- tetragonal Bi2O2Te (space group I4/mmm): r2SCAN+D4 net magnetization 0.00 μ_B/atom
- orthorhombic MoBrF2 (space group Immm): r2SCAN+rVV10 formation energy from the elements -1.91 eV atom⁻¹
- rhombohedral Tl2Pb2Se3 (space group R-3m): r2SCAN+rVV10 elastic shear modulus 16 GPa, modulus of elasticity in tension 42 GPa
- rhombohedral La2Co14Zn3 (space group R3m): r²SCAN average volume per atom 13.6 Å³ per atom
- tetragonal In4SbP3 (space group P-4m2), gap: HSE06, wavelength: 589, thickness: 500: r2SCAN with independent particles and HSE06's gap, where absorption reaches 1 per μm optical absorption edge taken at α = 1 μm⁻¹ 0.62 eV
- monoclinic Na2Li3AuS3 (space group C2/m): r²SCAN energy relative to the most stable decomposition products 40 meV atom⁻¹
- tetragonal Cu2CdSiSe4 (space group I-4): HSEsol net magnetization 0.00 μ_B/atom
- orthorhombic AlOCl (space group Pmmn): r2SCAN+rVV10 net magnetization 0.00 μ_B/atom
- LaTaON2 (space group Pna21): GGA-PBE formation energy from the elements -1.96 eV atom⁻¹
- monoclinic KLaTi2S6 (space group C2/m): r²SCAN net magnetization 0.00 μ_B/atom
- tetragonal CrHfF6 (space group I4/mmm): r2SCAN+U average volume per atom 17.3 Å³ per atom
- cubic Cs2PbHgF6 (space group Fm-3m): r²SCAN volumetric mass density 6.28 g/cm3, energy relative to the most stable decomposition products 2 meV atom⁻¹, cohesive energy of the solid 3.45 eV atom⁻¹
- cubic CsMgBr3 (space group Pm-3m): HSE06, on r2SCAN+rVV10's cells HSE06 bandgap pressure coefficient dE_g/dP 129.1 meV per GPa
- trigonal Li2NiGa3 (space group P-3m1): r²SCAN volumetric mass density 5.95 g/cm3, energy relative to the most stable decomposition products 96 meV atom⁻¹, cohesive energy of the solid 3.01 eV atom⁻¹, D(EF) 0.33 per eV per atom
- tetragonal FeGaGe (space group P4/nmm): r2SCAN+rVV10 average volume per atom 14.8 Å³ per atom
- orthorhombic Cu2CoO3 (space group Pmmn): r2SCAN+U+rVV10 volumetric mass density 6.51 g/cm3, energy relative to the most stable decomposition products 36 meV atom⁻¹
- Li2ZnB2 (space group R-3m): r²SCAN formation energy from the elements -0.12 eV atom⁻¹
- hexagonal Ti4CoC3 (space group P63/mmc), double counting: fixed, kelvin: 600: PBEsol+DMFT at 600 K with a fixed double counting relative DMFT spectral weight of the magnetic ions at the poorer gap edge (taken as 0 for no gap or a gap set by a wide band) 0.0 %
- orthorhombic SrSm2BeO5 (space group P2221): DD-r2SCANH (remark: 4f levels left out) calculated bandgap 6.41 eV
- orthorhombic Ni3Se2S (space group Cmcm): r²SCAN net magnetization 0.00 μ_B/atom
- Ag5Fe3Al2S10 (space group Pm): r²SCAN net magnetization 0.00 μ_B/atom
- tetragonal CaRu2Os2B4 (space group P-4): GGA-PBE average volume per atom 12.6 Å³ per atom
- rhombohedral AlVO3 (space group R3c): r2SCAN+rVV10 maximum magnetic moment on an individual atom 1.54 μ_B, μ0M 0.50 T, E(lowest non-FM order) − E(FM) 11 meV per magnetic atom
- orthorhombic Y2TcS4 (space group Cmc21): r2SCAN+rVV10 average volume per atom 19.8 Å³ per atom
- epsilon-FeSi (space group P213), no spin: r2SCAN+rVV10 elastic shear modulus 171 GPa, modulus of elasticity in tension 418 GPa; vs measured: FeSi (P213): shear modulus 116.5 GPa (ultrasonic interferometry with synchrotron X-rays), Young's modulus 310 GPa
- tetragonal MgTi2Sn (space group P42/mmc): r²SCAN average volume per atom 18.8 Å³ per atom
- tetragonal Sm3Mg2N5S2 (space group P4/nmm): r2SCAN+rVV10 bulk modulus 49 GPa
- FePO4 (space group I-4), start: HSE06: spin-polarised G0W0 from HSE06 height of the lowest empty d state above the conduction band bottom from one-shot GW on top of HSE06 0.00 eV
- hexagonal KLuTe2 (space group P63/mmc): HSE net magnetization 0.00 μ_B/atom
- tetragonal HfOS (space group P4/nmm): HSE calculated smallest direct band-gap energy Eg,dir 1.99 eV
- cubic Mn3AlN (space group Pm-3m): r²SCAN maximum magnetic moment on an individual atom 2.90 μ_B, μ0M 0.00 T, absolute spin polarisation at the Fermi level 0.0 %, E(lowest non-FM order) − E(FM) -69 meV per magnetic atom
- Li2CuTaSe4 (space group P-42m): HSE06 with spin-orbit coupling calculated bandgap 2.83 eV